Calculated properties

trigonal ordered Cd0.5Zn0.5Se (space group P3m1, No. 156), (11-20) face, 10.3 Å slab
functional: PBEsol+D3(BJ)
electron affinity: 4.22 eV

CuPt-ordered In0.5Ga0.5Sb (space group R3m, No. 160), (11-20) face, 6.8 Å slab
functional: DFT (PBE)
electron affinity: 4.43 eV

orthorhombic ordered Ge0.5Si0.5O2 (space group Cmmm, No. 65), (010) face, 6.2 Å slab
functional: HSEsol
electron affinity: 5.35 eV

ScBiSb2Te6, neutral Te vacancy (site 2 of 6) in a sheet, 20-atom cell
functional: DFT (PBE)
remark: doubtful
electron affinity: 4.62 eV

tetragonal KAlTe2 (space group I4/mcm, No. 140), (101) face, 5.3 Å slab
functional: DFT-LDA
electron affinity: 2.57 eV

monoclinic CdGeI4 (space group Pm, No. 6), free-standing 2D crystal, 3-layer
functional: HSE06@PBE
remark: doubtful: the step to a band edge, which was taken from another method's bands, may not hold here
electron affinity: 3.66 eV

B1 magnesium oxide, (001) face, 4.2 Å slab
functional: HSE06 hybrid DFT
electron affinity: 1.62 eV
experimental value: MgO (Fm-3m): electron affinity 1 eV

trigonal ordered GaP0.5As0.5 (space group P3m1, No. 156), (11-20) face, 3.9 Å slab
functional: revPBE
electron affinity: 3.61 eV

monoclinic ordered SnSe1.25S0.75 (space group Cm, No. 8), free-standing 2D crystal, 3-layer
functional: PBE+D3(BJ)
remark: doubtful
electron affinity: 5.25 eV

tetradymite-type Sb2SeTe2, free-standing 2D crystal, 2-layer
functional: PBE+D3
electron affinity: 4.34 eV

hexagonal WS2 (tungsten disulfide) (space group P6_3/mmc, No. 194), free-standing 2D crystal, 5-layer
functional: PBE+D3(BJ)
electron affinity: 4.04 eV
experimental value: WS2 (R3m): electron affinity 3.62 eV (film, 1 layer, inverse photoemission with UPS)

rock-salt SrS (space group Fm-3m), (110) surface, 8.6 Å film
functional: PBE0@PBE
electron affinity: 1.44 eV

ZrGeO4 (space group I41/a), (001) surface, 10.5 Å film
functional: HSE06@PBE
electron affinity: 2.91 eV

polar orthorhombic zirconia, (100) face, 5.3 Å slab
functional: DFT-LDA
electron affinity: 4.10 eV
experimental value: ZrO2 (phase not stated): electron affinity 2.4 eV

trigonal MgHgZnS3 (space group P3m1, No. 156), (11-20) face, 4.0 Å slab
functional: DFT (PBE)
electron affinity: 3.33 eV

monoclinic BiSbS3 (space group Cm, No. 8), free-standing 2D crystal, 2-layer
functional: r2SCAN meta-GGA
remark: doubtful
electron affinity: 5.21 eV

GeBiAsSe4, free-standing 2D crystal
functional: DFT (PBEsol)
remark: doubtful
electron affinity: 4.96 eV

SnSeS (space group Imma), (110) surface, 8.0 Å film
functional: r2SCAN meta-GGA
electron affinity: 5.05 eV

rhombohedral GaAlO3 (space group R3c, No. 161), (11-20) face, 4.9 Å slab
functional: PBE+D3
electron affinity: 4.71 eV

HfGeO4 (space group I41/a), (001) surface, 5.2 Å film
functional: HSE06@PBE
electron affinity: 3.44 eV

orthorhombic germanium monosulfide (space group Pnma, No. 62), free-standing 2D crystal, number of layers: 1
functional: HSE03
electron affinity: 3.12 eV
experimental value: GeS (Pnma): electron affinity 4.11 eV (photoemission ionisation energy minus band gap)

monoclinic ordered In0.5Ga0.25Al0.25As (space group Cm, No. 8), (010) face, 8.4 Å slab
functional: DFT (PBE)
electron affinity: 3.96 eV

trigonal InGa2Sb3 (space group P3m1, No. 156), (11-20) face, 8.8 Å slab
functional: revPBE+D3
electron affinity: 3.60 eV

CdZnTe2 (space group I-42d), (110) surface, 11.1 Å film
functional: PBE+D3(BJ)
electron affinity: 3.61 eV